Calculated properties

* monoclinic Sb6STe8 (C2/m): PET-OMat-S+D3(BJ) (machine-learned potential) bulk elastic modulus 26 GPa
* rutile-type SiO2, N atom occupying an O lattice site (N_O), site fraction 1/16: SevenNet-l3i5 (machine-learned potential) substitution energy E_sub 5.0 eV
* CsCl-type MgRh (Pm-3m), (110) surface, 11.0 Å film: DFT-PBE (remark: doubtful) density of states within about 0.2 eV of the Fermi energy 0.805 states/eV per atom
* MgSnAs2 (R3m), (11-20) surface, 8.6 Å film: BLYP electron affinity (EA) 4.3 eV
* Al7Te10 (R32): MACE-MPA-0 (machine-learned potential) formation energy -0.5 eV/atom
* trigonal tantalum molybdenum nitride (TaMoN2) (P-3m1), Sn atom occupying a Mo lattice site (Sn_Mo) (site 1 of 2), site fraction 1/8: PET-OMat-S (machine-learned potential) substitution energy E_sub 4.4 eV
* rhombohedral MgSiTe3 (R3m), ultrathin sheet, 1 ML: DFT (LDA) (remark: doubtful: it includes the strain energy of another functional's geometry) formation energy -0.2 eV/atom
* monoclinic ordered TiCl1.5IBr0.5 (Pm): PBE+D3(BJ) (remark: doubtful) spin polarization near the Fermi level 12.57 %
* rhombohedral ordered Mg0.5Hg0.5S0.75Se0.25 (R3m), (11-20) slab, film thickness 6.3 Å: DFT-PBE surface energy 0.3 J/m2
* GeSi4C (Cm), (010) surface, 3.6 Å film: DFT-PBEsol surface energy 1.1 J/m2
* rocksalt YSb (Fm-3m), (001) slab, film thickness 15.3 Å: DFT-PBEsol surface energy 0.6 J/m2
* tetragonal SnSi2Ge3 (I-4m2), neutral Sn-on-Si antisite (Sn_Si), biaxially strained by +1% in the (001) plane, supercell of 54 atoms, pure-element chemical potentials: DFT-PBEsol formation energy E_f 0.0 eV
* L10 PdFe, (110) slab, film thickness 9.6 Å: AM05 WF 4.4 eV
* tetragonal intermetallic HfTlAlBi2 (P-4m2), Ge atom occupying a Bi lattice site (Ge_Bi), site fraction 1/10: DFT-PBEsol density of states within about 0.4 eV of the Fermi energy 0.640 states/eV per atom
* Zn2SSe (C222), neutral Zn vacancy, under +0.75% of biaxial strain in the (110) plane ({100} on the underlying cubic axes), 32-atom cell: PBE+D3(BJ) (remark: doubtful: the moment doesn't fit the electron count, so bands are partly filled on this k-mesh) computed maximum gap around the Fermi energy 1.666 eV, computed highest occupied to lowest unoccupied eigenvalue gap 0.000 eV
* hexagonal molybdenum phosphide (MoP) (P-6m2), (11-20) slab, film thickness 8.0 Å: DFT-PBEsol WF 4.6 eV
* orthorhombic intermetallic Co2CuAg (Pmm2): DFT (LDA) D_calc 10.07 g/cm³, mean distance to the closest neighbouring atom 2.468 angstrom, mean bond length at the Ag site for 12-fold coordination 2.578 angstrom, mean bond length at the Cu site for 12-fold coordination 2.552 angstrom
* lithium fluoride (LiF), neutral missing F atom (v_F), periodic cell with 32 atoms: DFT-PBEsol mean outward NN displacement Δr around the defect 0.039 angstrom, largest host-atom relaxation distance 0.039 angstrom
* monoclinic WZnO4: HSE06@PBE computed maximum gap around the Fermi energy 4.778 eV, computed highest occupied to lowest unoccupied eigenvalue gap 4.778 eV
* B20 MnSi: DFT-PBEsol length of lattice vector a 4.470 angstrom, D_calc 6.173 g/cm³, mean distance to the closest neighbouring atom 2.258 angstrom, minimum nearest-neighbour distance 2.258 angstrom [expt.: a = 4.56 Å (cubic), density 5.9 g/cm³ (cubic)]
* Sn2GeSi (R3m), neutral Ge vacancy, 28-atom cell, from the pure elements: SevenNet-l3i5 (machine-learned potential) formation energy E_f 1.2 eV
* InTe (P63/mmc), sheet, 3 layers: HSE06@PBE computed smallest direct gap 1.307 eV [expt.: InTe (P63/mmc): band gap 2.1 eV (film, 1 layer, scanning tunnelling spectroscopy)]
* titanium vanadium telluride (TiVTe4), Sb atom occupying a Te lattice site (Sb_Te) (next to 1 Ti and 2 V) in a sheet, site fraction 1/24: PET-OMat-S (machine-learned potential) substitution energy E_sub 1.1 eV
* Nowotny–Juza ZnLiN, (110) slab, film thickness 6.9 Å: PET-OMAD-S (machine-learned potential) surface energy 1.1 J/m2